DFT results

- monoclinic CoPtPd2Si4 [Pm], under uniaxial strain of -0.75% in the [001] direction: PBE unit-cell edge length a 5.515 Å, b 3.466 Å, c-axis length 5.963 Å, calculated density 8.438 g/cm³, mean nearest-neighbor separation 2.372 Å, shortest bond length from Pd to its first coordination sphere 2.419 Å
- Bi2Se2Te, sheet: PBE unit-cell edge length a 4.271 Å, mean nearest-neighbor separation 2.969 Å, vertical height h between the lowest and highest atoms 7.315 Å, shortest bond length from Te to its first coordination sphere 3.267 Å, maximum first-shell bond length around tellurium 3.267 Å
- tetragonal Ti5Se4 [I4/m], (001)-plane biaxial strain: -1.5%: r2SCAN unit-cell edge length a 9.535 Å, c-axis length 3.528 Å, calculated density 5.748 g/cm³, mean nearest-neighbor separation 2.575 Å, shortest bond length from Ti to its first coordination sphere 2.564 Å, maximum first-shell bond length around titanium 2.829 Å
- SrTi3O6 [P4/mmm]: PBEsol unit-cell edge length a 3.846 Å, c-axis length 7.660 Å, calculated density 4.796 g/cm³, mean nearest-neighbor separation 2.061 Å
- filled skutterudite CeRu4P12, at 8 GPa: LDA unit-cell edge length a 7.866 Å, calculated density 6.251 g/cm³, mean nearest-neighbor separation 2.318 Å, shortest bond length from Ru to its first coordination sphere 2.291 Å, maximum first-shell bond length around ruthenium 2.291 Å, volumetric change -3.834 %; vs experiment: CeRu4P12 (Im-3) at ambient pressure: a = 8.042 Å (polycrystal, X-ray diffraction)
- In3AlN4 [Pm], +1% uniaxial strain along [100]: r2SCAN unit-cell edge length a 5.613 Å, b 3.410 Å, c-axis length 5.957 Å, calculated density 6.225 g/cm³, mean nearest-neighbor separation 2.025 Å, shortest bond length from In to its first coordination sphere 2.119 Å
- tetragonal Sr2ZrTiO6 [P4mm], at 2 GPa: PBEsol unit-cell edge length a 5.618 Å, c-axis length 4.082 Å, calculated density 5.289 g/cm³, mean nearest-neighbor separation 2.076 Å, shortest bond length from O to its first coordination sphere 1.818 Å, maximum first-shell bond length around oxygen 2.080 Å
- delta-LiV2O5 [Cmcm]: LDA unit-cell edge length a 3.562 Å, b 9.575 Å, c-axis length 11.07 Å, calculated density 3.322 g/cm³, mean nearest-neighbor separation 1.741 Å; vs experiment: a = 3.602, b = 9.905, c = 11.242 Å (diffraction, on the paper's own axes)
- YTiZr2 [P3m1], -0.5% biaxial strain in the (0001) plane: PBE unit-cell edge length a 3.241 Å, c-axis length 31.10 Å, calculated density 5.620 g/cm³, mean nearest-neighbor separation 3.077 Å, shortest bond length from Zr to its first coordination sphere 2.981 Å, maximum first-shell bond length around zirconium 3.440 Å
- tetragonal Na2MnCoAs2 [P-4m2]: PBEsol (remark: doubtful) unit-cell edge length a 3.887 Å, c-axis length 6.988 Å, calculated density 4.870 g/cm³, mean nearest-neighbor separation 2.566 Å, shortest bond length from Mn to its first coordination sphere 2.371 Å, maximum first-shell bond length around manganese 2.371 Å
- tetragonal MgZn3O4 [I-42m], (001)-plane biaxial strain: +2.4%: PBEsol unit-cell edge length a 4.663 Å, c-axis length 8.746 Å, calculated density 4.967 g/cm³, mean nearest-neighbor separation 1.976 Å, shortest bond length from Mg to its first coordination sphere 1.973 Å, maximum first-shell bond length around magnesium 1.973 Å
- trigonal Pt5S7Se3 [P3m1], under uniaxial strain of -0.8% in the [1-100] direction: rev-vdW-DF2 unit-cell edge length a 3.617 Å, c-axis length 24.97 Å, calculated density 8.391 g/cm³, mean nearest-neighbor separation 2.436 Å, shortest bond length from S to its first coordination sphere 2.409 Å, maximum first-shell bond length around sulfur 2.425 Å
- monoclinic YScTa2O8 [P2], under uniaxial strain of -1.6% in the [010] direction: PBEsol unit-cell edge length a 4.991 Å, b 5.560 Å, c-axis length 5.180 Å, calculated density 7.222 g/cm³, mean nearest-neighbor separation 1.964 Å, shortest bond length from Y to its first coordination sphere 2.187 Å
- orthorhombic Pt4Ni2Ge3 [Amm2], under uniaxial strain of +0.5% in the [001] direction: PBEsol unit-cell edge length a 3.242 Å, b 11.74 Å, c-axis length 6.753 Å, calculated density 14.41 g/cm³, mean nearest-neighbor separation 2.450 Å, shortest bond length from Ge to its first coordination sphere 2.374 Å
- monoclinic FeCoB2 [P21/m], under uniaxial strain of +1.5% in the [001] direction: PBEsol unit-cell edge length a 3.917 Å, b 2.986 Å, c-axis length 5.284 Å, calculated density 7.331 g/cm³, mean nearest-neighbor separation 1.951 Å, shortest bond length from Co to its first coordination sphere 2.100 Å
- CdHgTe2 [P3m1], -3% uniaxial strain along [11-20]: r2SCAN unit-cell edge length a 4.655 Å, c-axis length 7.649 Å, calculated density 6.726 g/cm³, mean nearest-neighbor separation 2.829 Å, shortest bond length from Hg to its first coordination sphere 2.833 Å, maximum first-shell bond length around mercury 2.846 Å
- monoclinic W2Mo2SeTe7 [Pm]: PBE+D3(BJ) unit-cell edge length a 6.274 Å, b 3.447 Å, c-axis length 13.44 Å, calculated density 8.798 g/cm³, mean nearest-neighbor separation 2.690 Å, angle between the a and c axes of the conventional cell 95.68 degrees
- monoclinic SiGeO4 [P21], (001)-plane biaxial strain: -1.5%: PBE unit-cell edge length a 4.965 Å, b 8.408 Å, c-axis length 5.160 Å, calculated density 2.897 g/cm³, mean nearest-neighbor separation 1.646 Å, shortest bond length from Si to its first coordination sphere 1.614 Å
- Pb3GeSe4, 2D sheet: PBE unit-cell edge length a 7.395 Å, mean nearest-neighbor separation 2.799 Å, vertical height h between the lowest and highest atoms 2.529 Å
- tetragonal BaSrTi2O6 [P4mm], (001)-plane biaxial strain: +1.6%: PBE unit-cell edge length a 5.700 Å, c-axis length 3.997 Å, calculated density 5.328 g/cm³, mean nearest-neighbor separation 2.101 Å, shortest bond length from O to its first coordination sphere 1.848 Å, maximum first-shell bond length around oxygen 2.019 Å
- HfSnS2Se2 [Cm], +0.8% biaxial strain in the (001) plane: PBEsol unit-cell edge length a 12.91 Å, b 7.539 Å, c-axis length 7.315 Å, calculated density 5.846 g/cm³, mean nearest-neighbor separation 2.582 Å, shortest bond length from S to its first coordination sphere 2.486 Å
- orthorhombic HfTi2N3 [Immm]: PBE unit-cell edge length a 3.088 Å, b 4.359 Å, c-axis length 9.259 Å, calculated density 8.427 g/cm³, mean nearest-neighbor separation 2.148 Å, shortest bond length from Ti to its first coordination sphere 2.132 Å
- VSeTe, 2D sheet, +1% uniaxial strain along the shortest lattice vector: PBE unit-cell edge length a 3.504 Å, b 5.983 Å, mean nearest-neighbor separation 2.576 Å, vertical height h between the lowest and highest atoms 3.526 Å, shortest bond length from V to its first coordination sphere 2.501 Å, maximum first-shell bond length around vanadium 2.715 Å
- orthorhombic ZrTiSi2 [Pmmm], at 16 GPa: r2SCAN unit-cell edge length a 3.697 Å, b 3.811 Å, c-axis length 4.144 Å, calculated density 5.553 g/cm³, mean nearest-neighbor separation 2.655 Å, shortest bond length from Ti to its first coordination sphere 2.655 Å
- monoclinic BiAsSb6Se12 [Pm], (001)-plane biaxial strain: +0.5%: PBE+D3(BJ) unit-cell edge length a 6.996 Å, b 4.025 Å, c-axis length 18.72 Å, calculated density 6.231 g/cm³, mean nearest-neighbor separation 2.793 Å, shortest bond length from Bi to its first coordination sphere 2.897 Å
- LuAgZnP2 [P3m1], +2% uniaxial strain along [0001]: PBEsol unit-cell edge length a 3.981 Å, c-axis length 6.659 Å, calculated density 7.453 g/cm³, mean nearest-neighbor separation 2.523 Å, shortest bond length from Ag to its first coordination sphere 2.495 Å, maximum first-shell bond length around silver 2.849 Å
- rhombohedral BiIn3O6 [R3], under uniaxial strain of +1% in the [11-20] direction: PBE unit-cell edge length a 5.712 Å, c-axis length 14.94 Å, calculated density 7.611 g/cm³, mean nearest-neighbor separation 2.188 Å, shortest bond length from In to its first coordination sphere 2.148 Å, maximum first-shell bond length around indium 2.318 Å
- GaN: PBE unit-cell edge length a 3.219 Å, c-axis length 5.244 Å, calculated density 5.909 g/cm³, mean nearest-neighbor separation 1.968 Å; vs experiment: a = 3.19, c = 5.19 Å (wurtzite, 300 K), density 6.1 g/cm³ (wurtzite, 300 K)
- cubic Li2WO4 [Fd-3m]: PBEsol unit-cell edge length a 8.437 Å, calculated density 5.789 g/cm³, mean nearest-neighbor separation 1.890 Å, shortest bond length from O to its first coordination sphere 1.795 Å, maximum first-shell bond length around oxygen 1.795 Å
- TaW2MoSe8 [Pmm2]: PBE+D3(BJ) unit-cell edge length a 3.318 Å, b 12.66 Å, c-axis length 5.752 Å, calculated density 8.773 g/cm³, mean nearest-neighbor separation 2.542 Å
- B1 RbCl, at 6 GPa: r2SCAN unit-cell edge length a 6.167 Å, calculated density 3.425 g/cm³, mean nearest-neighbor separation 3.083 Å, shortest bond length from Cl to its first coordination sphere 3.083 Å, maximum first-shell bond length around chlorine 3.083 Å, volumetric change -18.84 %; vs experiment: RbCl (NaCl type, Fm-3m) at ambient pressure: density 2.76 g/cm³; RbCl (rock salt, Fm-3m) at ambient pressure: a = 6.54 Å (298 K)
- rhombohedral Ga5PAs4 [R3m], (0001)-plane biaxial strain: +1%: PBE unit-cell edge length a 4.070 Å, c-axis length 49.15 Å, calculated density 4.799 g/cm³, mean nearest-neighbor separation 2.466 Å, shortest bond length from P to its first coordination sphere 2.390 Å, maximum first-shell bond length around phosphorus 2.461 Å